Simulation summary

chalcopyrite MgSiP2 [I-42d] was studied in DD-RSH-CAM, where its calculated electronic band gap equals 2.18 eV. Experiment gives it a band gap of 2.34 eV (chalcopyrite, UV-vis-NIR transmittance).